Simulation summary

Na2TlAs (No. 11) / r2SCANh / calculated largest gap near E_F 0.902 eV / calculated gap between the highest occupied and lowest unoccupied levels 0.902 eV
Rb2VF4 (No. 139) / DSH / calculated largest gap near E_F 6.623 eV / calculated gap between the highest occupied and lowest unoccupied levels 6.623 eV / maximum atom-resolved spin moment 2.491 μ_B
CsTlIn2I4 (P2/m), K substituting for Cs, 1 in 4 / r2SCAN / calculated largest gap near E_F 2.349 eV / calculated gap between the highest occupied and lowest unoccupied levels 2.349 eV
BaHfN2 (No. 129), Hf-site Ta (Ta(Hf)), 1/8 substitution / RS-DDH (remark: doubtful: the k-mesh, or the interpolation on it, may be too coarse) / calculated largest gap near E_F 1.545 eV / net μ_spin per cell 0.000 μ_B / maximum atom-resolved spin moment 0.000 μ_B; vs expt.: undoped BaHfN2 (P4/nmm): band gap 2.17 eV (polycrystal, optical absorption edge)
Al8P6AsSb (No. 38) / r2SCAN / calculated largest gap near E_F 1.204 eV / calculated gap between the highest occupied and lowest unoccupied levels 1.204 eV
Ba2In2O5 (No. 46) / DD-PBE0 / calculated largest gap near E_F 2.733 eV / calculated gap between the highest occupied and lowest unoccupied levels 2.733 eV; vs expt.: optical gap 2.94 eV (at an unstated temperature, by diffuse reflectance spectroscopy, on a polycrystal)
K2MgSnTe4 (No. 121), neutral K-site vacancy (V(K)), calculated in a cell of 32 atoms / HSEsol / calculated largest gap near E_F 1.427 eV / maximum atom-resolved spin moment 0.055 μ_B
SrPdF6 (No. 148), F-site O (O(F)), 1/24 substitution / HSE06 (remark: doubtful) / calculated largest gap near E_F 3.389 eV
spinel MgIn2Se4 / GW (G0W0 from r2SCAN) / calculated largest gap near E_F 1.913 eV / calculated gap between the highest occupied and lowest unoccupied levels 1.913 eV
Ca7Mg2SN5 (No. 1), well-separated dopants / sX-LDA / calculated largest gap near E_F 1.136 eV / calculated gap between the highest occupied and lowest unoccupied levels 0.547 eV
ilmenite-type CuVO3 (No. 148), Cu-site Sb (Sb(Cu)), 1/8 substitution / HSE06 (remark: doubtful) / calculated largest gap near E_F 0.521 eV / calculated gap between the highest occupied and lowest unoccupied levels 0.000 eV
Pb2ScTaO6 (Pmm2) / HSE06 / calculated largest gap near E_F 3.534 eV / calculated gap between the highest occupied and lowest unoccupied levels 3.534 eV
Zn2HfO4 (No. 55), Hf-site Ta (Ta(Hf)), 1/4 substitution / HSE06 / calculated largest gap near E_F 3.154 eV / calculated gap between the highest occupied and lowest unoccupied levels 0.803 eV / net μ_spin per cell 1 μ_B / maximum atom-resolved spin moment 0.726 μ_B
Ca2Al2O5 (No. 46), Al-site Ge (Ge(Al)) (4-fold site), 1/8 substitution / r2SCAN0 (remark: doubtful) / calculated largest gap near E_F 2.936 eV
Na2InBiI6 (No. 146), Bi-site Si (Si(Bi)), 1/4 substitution / r2SCAN+D3(BJ) / calculated largest gap near E_F 1.004 eV / calculated gap between the highest occupied and lowest unoccupied levels 0.000 eV
TeSe2, Se-site Cl (Cl(Se)) in a sheet, 1/24 substitution / HISS (remark: doubtful) / calculated largest gap near E_F 1.234 eV
Zn4SSeTe2 (No. 25), neutral Te-on-Zn antisite defect (Te(Zn)) (next to 2 Se and 2 Te), calculated in a cell of 32 atoms / HSE06 / calculated largest gap near E_F 0.673 eV / calculated gap between the highest occupied and lowest unoccupied levels 0.673 eV / net μ_spin per cell 2 μ_B / maximum atom-resolved spin moment 0.643 μ_B
PbFe2HfO6 (No. 38), O-site H (H(O)) (next to 1 Fe and 1 Hf), H doping level: 5.56% / TPSSh (remark: not the ground state) / calculated largest gap near E_F 1.036 eV / calculated gap between the highest occupied and lowest unoccupied levels 1.036 eV / net μ_spin per cell 29 μ_B / maximum atom-resolved spin moment 4.032 μ_B
Zn2GeO4 (No. 148), Zn-site Cu (Cu(Zn)) (site 1 of 2), 1/12 substitution / HISS / calculated largest gap near E_F 4.691 eV / calculated gap between the highest occupied and lowest unoccupied levels 4.691 eV / net μ_spin per cell 1 μ_B / maximum atom-resolved spin moment 0.820 μ_B; vs expt.: undoped Zn2GeO4 (willemite, R-3): band gap 4.6 eV
MgZrNb2O8 (No. 3), Zr-site Y (Y(Zr)), 1/4 substitution / PBEsol / calculated largest gap near E_F 3.469 eV / calculated gap between the highest occupied and lowest unoccupied levels 0.000 eV
K2CaSnO4 (P2/m), neutral Ca-on-K antisite (site 2 of 2), 32-atom cell / PBEsol / calculated largest gap near E_F 1.892 eV / calculated gap between the highest occupied and lowest unoccupied levels 0.000 eV
BaLaNO (Pca21), neutral N interstitial, 32-atom cell / HSE06+SOC / calculated largest gap near E_F 1.450 eV / calculated gap between the highest occupied and lowest unoccupied levels 1.450 eV / net μ_spin per cell 1 μ_B / maximum atom-resolved spin moment 0.257 μ_B / magnitude of the largest atomic orbital magnetic moment 0.011 μ_B
CdZn3S2Se2 (No. 160), neutral Zn-site vacancy (V(Zn)) (next to 4 S), calculated in a cell of 32 atoms / HSE06 (remark: doubtful: the run may have ended in a false, metastable or unconverged electronic or spin state) / calculated largest gap near E_F 2.383 eV / calculated gap between the highest occupied and lowest unoccupied levels 0.000 eV
Mg2LaTaN4 (Pmn21) / DD-r2SCANH / calculated largest gap near E_F 3.929 eV / calculated gap between the highest occupied and lowest unoccupied levels 3.929 eV
SiSn (No. 156) / HSE06 / calculated largest gap near E_F 0.842 eV / calculated gap between the highest occupied and lowest unoccupied levels 0.842 eV
Al5As3Sb2 (No. 8) / r2SCAN50 / calculated largest gap near E_F 3.268 eV / calculated gap between the highest occupied and lowest unoccupied levels 3.268 eV
BeAg2GeSe4 (I-4) / PBEsol+D3(BJ) / calculated largest gap near E_F 0.618 eV / calculated gap between the highest occupied and lowest unoccupied levels 0.618 eV
MgSnC2O6 (No. 148) / HSE06 / calculated largest gap near E_F 4.900 eV / calculated gap between the highest occupied and lowest unoccupied levels 4.900 eV
WMo2S3Se3 (No. 156), Mo-site vanadium (next to 3 S and 3 Se), 1/8 substitution / LDA (remark: doubtful) / calculated largest gap near E_F 0.249 eV
hexagonal Ga2S3, Ga-site Se (Se(Ga)) (site 1 of 2), 1/12 substitution / PBEsol0 / calculated largest gap near E_F 1.388 eV / calculated gap between the highest occupied and lowest unoccupied levels 1.324 eV / net μ_spin per cell 1 μ_B / maximum atom-resolved spin moment 0.253 μ_B; vs expt.: undoped Ga2S3 (Cc): band gap 3.2 eV
Ga7Te10 (No. 155) / HSE06 / calculated largest gap near E_F 1.614 eV / calculated gap between the highest occupied and lowest unoccupied levels 1.614 eV
FeAsO4 (No. 2), Fe-site Mn (Mn(Fe)), 1/10 substitution / RS-DDH / calculated largest gap near E_F 3.779 eV / calculated gap between the highest occupied and lowest unoccupied levels 3.779 eV / net μ_spin per cell 1 μ_B / maximum atom-resolved spin moment 4.068 μ_B